- Ti2AlKO6 (space group C2/c, No. 15): PBEsol min. optical phonon freq. at Γ (imag. as negative) 44.63 1/cm, average high-frequency dielectric constant 3.543, direction-averaged n(0) 1.882
- Ca4Au5Si3 (space group Cm), Ge substituting for Si (site 3 of 3), 1 in 9: HSE06 average DOS within approximately ±0.4 eV of the Fermi level 0.252 states/eV per atom
- MnCrV4 (110) (space group P4/mmm, No. 123), t_film = 6.1 Å: r2SCAN vacuum work function 4.82 eV
- tetragonal NbGdO4 (001), t_film = 8.3 Å: r2SCAN total magnetic moment per atom 1.17 μB per atom
- Ni3Cu7 (space group C2/m): MACE-MPA-0 (machine-learned potential) V/N 11.6 Å3/atom
- Ag6LaSr2 (space group P6/mmm, No. 191): r2SCAN ΔHf -0.27 eV atom⁻¹
- IrMgRbCl6 (11-20) (space group P312, No. 149), t_film = 6.3 Å: r2SCAN electron affinity 5.39 eV
- MnCsBr3 (space group P63/mmc, No. 194): HSE06 (remark: not the ground state) max. atomic spin moment ms 4.657 μB; vs observed: ordered moment = 3.3 μB (for Mn, extrapolated to 0 K, by neutron scattering)
- Nb3Br8 (space group P-3m1): LDA (remark: doubtful: it includes the strain energy of another functional's geometry) ΔHf -1.30 eV atom⁻¹
- V2Sc2GeSi (space group P4mm, No. 99): LDA average DOS within approximately ±0.4 eV of the Fermi level 0.867 states/eV per atom, max. atomic spin moment ms 0.000 μB
- NdNaSe2 (11-20) (space group R-3m, No. 166), t_film = 4.2 Å: SevenNet-l3i5 (machine-learned potential) surface energy σ 0.51 J/m2
- HfCu2Se3 (space group P21/m, No. 11), two-dimensional (2D) nanosheet, 1L nanosheet: HISS+SOC conduction-band effective mass 0.35 mₑ
- Al5CoTi (space group P4/mmm, No. 123), point defect Va_{Ti}[0], pure-element reservoirs, 28-atom supercell: HSE06 (remark: doubtful: it includes the strain energy of another functional's geometry) formation enthalpy 1.69 eV
- W2GeSi3 (space group P21/m): PET-OMAD-S (machine-learned potential) ΔHf -0.33 eV atom⁻¹
- Hf5Se4 (space group I4/m, No. 87), point defect Br_{Se}, site fraction 1/12: BEEF-vdW average DOS within approximately ±0.4 eV of the Fermi level 0.473 states/eV per atom
- Sn3GaSc2, (001)-oriented slab, ~8 Å thick, indexed on the ordered crystal's axes, outermost Sn replaced by Zn: HSE06 theoretical band gap 0.00 eV
- BiAlS2 (110) (space group P2/c, No. 13), t_film = 9.6 Å: HSE06 theoretical band gap 0.96 eV
- MgPdO3 (space group R-3): PBEsol hole effective mass (harmonic mean over directions) 2.975 mₑ, isotropic shear modulus μ (Hill approximation) 74.86 GPa, Young's modulus (Voigt–Reuss–Hill average) 195.8 GPa, C11 286.6 GPa, C12 134.1 GPa, C13 119.8 GPa
- Pb2Mg2S3Se (space group Pm, No. 6), point defect Sb_{S} (site 3 of 3), site fraction 1/12: PET-MAD-S 1.6 (machine-learned potential) ΔE_sub 2.80 eV
- TlLi2AsS4 (100) (space group I-42m, No. 121), t_film = 6.6 Å: HSE12+SOC ionization potential 6.76 eV
- Mn4Co5Ni (space group P4/mmm): r2SCAN unit-cell parameter a 2.849 Å, unit-cell edge length c 14.16 Å
- Au2YMg (space group Fm-3m, No. 225), point defect Ni_{Au}, site fraction 1/16: PBEsol ΔE_sub 1.27 eV
- Y8ZnTe4Se3 (space group R-3m), neutral Te vacancy (site 1 of 2), 32-atom cell: HSE06 average DOS within approximately ±0.4 eV of the Fermi level 0.401 states/eV per atom
- Pt4LuY3Li4Ge4 (space group P-43m, No. 215): vdW-DF2 conduction-band effective mass 0.35 mₑ
- AlCuPt2 (space group P4/mmm, No. 123): HISS average DOS within approximately ±0.4 eV of the Fermi level 0.173 states/eV per atom
- NiTiGe half-Heusler: PBEsol ΔHf -0.75 eV atom⁻¹
- Ru2HfSi2 (100) (space group I4/mmm, No. 139), t_film = 4.0 Å: PET-OMAD-S (machine-learned potential) surface energy σ 2.34 J/m2
- FePtPd2Ni12 (space group Pmm2), neutral Ni vacancy (site 5 of 8), 32-atom cell: r2SCAN average nearest-neighbor outward relaxation at the defect site -0.019 Å, maximum host-atom displacement 0.076 Å
- RhPdBi4 (space group P4/mmm), (101) surface, 15.4 Å film: LDA average DOS within approximately ±0.2 eV of the Fermi level 0.594 states/eV per atom
- ZnMg5GeO8 (space group Immm, No. 71): PBEsol conduction-band effective mass 0.33 mₑ
- CaSrTe4 (100) (space group P4/nbm, No. 125), t_film = 3.4 Å: HSE06 surface energy σ 0.46 J/m2
- PtTiSi2 (100) (space group Pmn21, No. 31), t_film = 6.0 Å: HSE06 average DOS within approximately ±0.2 eV of the Fermi level 0.420 states/eV per atom